[r²SCAN] tetragonal FrNaHgS2 (space group I-4m2) (remark: doubtful): mean clamped-ion dielectric constant = 5.312, zero-frequency electronic refractive index (directional average) = 2.305
[HSE] monoclinic NiPtAg2O4 (space group P2/m), -3% axial strain in the [010] direction: lowest zone-center optical phonon frequency (negative if imaginary) = 23.22 cm-1
[PET-OMAD-S (machine-learned potential)] tetragonal In3Al2N5 (space group I-4m2): mean atomic volume = 13.3 Å³ per atom
[r²SCAN] tetragonal K2Ba2AsP (space group P-4m2): static dielectric constant ε_0 = 9.8
[MACE-MPA-0 (machine-learned potential)] orthorhombic LaZrNi2 (space group Amm2): mean atomic volume = 19.7 Å³ per atom
[r2SCAN+D3(BJ)] TiMo3S4Te4 (space group P3m1), +1% uniaxial strain along [11-20]: unit-cell edge length a = 3.381 Å, c-axis length = 26.32 Å, mass density = 6.167 g/cm3, ⟨d_NN⟩ = 2.543 Å, minimum distance from S to its nearest neighbors = 2.374 Å, d_max from S to its first coordination shell = 2.465 Å
[GGA-PBEsol] monoclinic InHgBi2As2 (space group Pm): ⟨d_NN⟩ (In site, 6-fold coordination) = 3.041 Å
[PET-MAD-S 1.6 (machine-learned potential)] SnGe5C2 (space group R3m): bulk modulus B_0 = 80 GPa
[SG4] alpha-quartz GeO2 (space group P3121), +1.5% biaxial strain in the (0001) plane (remark: without LO-TO splitting): highest optical phonon frequency at Γ = 911 cm-1 [measured: unstrained GeO2 (P3121): highest zone-centre phonon = 960 cm⁻¹ (Raman)]
[GGA-PBEsol] tetragonal BaAg3In (space group I4mm): electronic DOS in a window of about ±0.2 eV centered on the Fermi energy = 0.459 states/eV per atom
[LC-ωPBE+SOC] tetragonal barium indate (Ba2In2O5) (space group P4/mmm): calculated band-gap energy = 6.47 eV [measured: Ba2In2O5 (Ima2): optical gap = 2.94 eV (at an unstated temperature, by diffuse reflectance spectroscopy, on a polycrystal)]
[HSE] Li5CdCu4 (space group Cmmm): bulk modulus B_0 = 35 GPa
[r²SCAN] tetragonal BaNi2P2 (space group I4/mmm), at p = 4.5 GPa: calculated band-gap energy = 0.00 eV [measured: BaNi2P2 (I4/mmm) at ambient pressure: band gap = 0 eV (a metal, no gap)]
[r2SCAN+D3(BJ)] triclinic Ge4AsP3Se4 (space group P1): heat of formation = -0.11 eV/atom
[GW (G0W0 from r2SCAN)] GaAl2As3 (space group I-4m2), at 2 GPa: calculated band-gap energy = 1.99 eV
[DD-RSH-CAM+SOC] M'-type yttrium tantalate: calculated lowest direct bandgap = 7.490 eV [measured: YTaO4 (C2/c): band gap = 5.0 eV (transmittance)]
[DD-PBE0] orthorhombic K2MgH3F (space group Immm), -1% equibiaxial strain in (001): calculated lowest direct bandgap = 6.747 eV
[HSE] orthorhombic SrPtO3 (space group Imma), -2% equibiaxial strain in (100): unit-cell edge length a = 5.587 Å, lattice parameter b = 7.705 Å, c-axis length = 5.586 Å, mass density = 9.134 g/cm3, ⟨d_NN⟩ = 2.071 Å, minimum distance from Pt to its nearest neighbors = 1.990 Å
[LDA] monoclinic Zr4AuIn (space group P2/m): electronic DOS in a window of about ±0.4 eV centered on the Fermi energy = 0.965 states/eV per atom
[LDA] orthorhombic TaWMoSi6 (space group Fmm2): mean atomic volume = 13.5 Å³ per atom
[r2SCAN+rVV10] trigonal TaWSe3Te (space group P3m1), -1.5% equibiaxial strain in (0001): lowest zone-center optical phonon frequency (negative if imaginary) = 20.26 cm-1
[vdW-DF3-opt1] orthorhombic Mo2W3C5 (space group Amm2): electronic DOS in a window of about ±0.2 eV centered on the Fermi energy = 0.185 states/eV per atom
[r²SCAN] spinel MgIn2O4 (space group Fd-3m): mean atomic volume = 12.8 Å³ per atom
[GGA-PBEsol] rhombohedral RbRhF6 (space group R-3m) (remark: doubtful: two programs disagree under PBEsol): heat of formation = -1.88 eV/atom
[BEEF-vdW] tetragonal K2BeO2 (space group I4/mmm) (remark: doubtful): directional harmonic mean hole mass ⟨1/m_h*⟩⁻¹ = 3.109 mₑ
[r²SCAN] rhombohedral Ba4CaSe5 (space group R-3m), +1.12% [0001]/[1-100] shear strain: energy relative to the unstrained structure = 0.430 meV atom⁻¹, shearing stress = 0.358 GPa
[r²SCAN] orthorhombic Hf2RuN (space group Immm): electronic DOS in a window of about ±0.2 eV centered on the Fermi energy = 0.709 states/eV per atom, average band velocity magnitude at E_F = 3.165 10⁵ m/s, isotropic shear modulus μ (Hill approximation) = 82.28 GPa, Young's modulus (Voigt–Reuss–Hill average) = 213.2 GPa, Poisson's ratio (Voigt–Reuss–Hill average) = 0.295, speed of sound (longitudinal, polycrystalline) = 4.753 km/s
[HSE] cubic K3TeF (space group Pm-3m): mean atomic volume = 29.6 Å³ per atom
[optB88-vdW] hexagonal LaNiSb (space group P63/mmc): lowest zone-center optical phonon frequency (negative if imaginary) = -42.96 cm-1
[LDA] Sn2S3 (space group P-3m1), on the lattice of Sn2Se3: electronic DOS in a window of about ±0.2 eV centered on the Fermi energy = 0.354 states/eV per atom
[HSE] wurtzite BeTe (space group P63mc) (remark: without LO-TO splitting): highest optical phonon frequency at Γ = 514 cm-1 [measured: BeTe (F-43m): highest zone-centre phonon = 461 cm⁻¹ (film, Raman scattering)]
[HSE] trigonal CaH2CdO2Cl2 (space group P3m1) (remark: doubtful): directional harmonic mean hole mass ⟨1/m_h*⟩⁻¹ = 1.657 mₑ